Calculated properties

| compound | space group | experiment | method | calculated band-gap energy [eV] |
|---|---|---|---|---|
| InZnCdSbTe2 | Cm | - | DD-r2SCANH with spin-orbit coupling | 1.18 |
| Au4SiO8 | P-4m2 | - | r2SCANh | 1.69 |
| V2Be3O8 | C2 | - | HSE06 hybrid DFT | 4.46 |
| Sc3O4F | Cmcm | - | DD-r2SCANH | 7.72 |
| Lu2GeI2 | R-3m | - | HSE06 hybrid DFT | 0.58 |
| YSbO3 | R-3 | - | HSE06 hybrid DFT | 4.74 |
| VYO4 | I41/amd | band gap 3.8 eV (zircon, single crystal, optical absorption and reflectance) | r2SCAN+U | 3.37 |
| ScSbSe2S | I4/m | - | HSE06 hybrid DFT | 1.77 |